CuPS in Pna21 / DFT (r2SCAN) / volume: 17.1 Å3/atom
MgAl₂SiP₄ in Pc / DFT (r2SCAN) / volume: 20.8 Å3/atom
Nb(S2)(P2S6) in Cmce / r2SCAN+rVV10 / volume: 25.6 Å3/atom; vs lab value: volume 25.61 Å³/atom (diffraction)
K₂MoO₄ (potassium molybdate) in Fd3̄m / DFT (r2SCAN) / volume: 17.4 Å3/atom; vs lab value: K2MoO4 (C2/m): volume 18.21 Å³/atom (diffraction)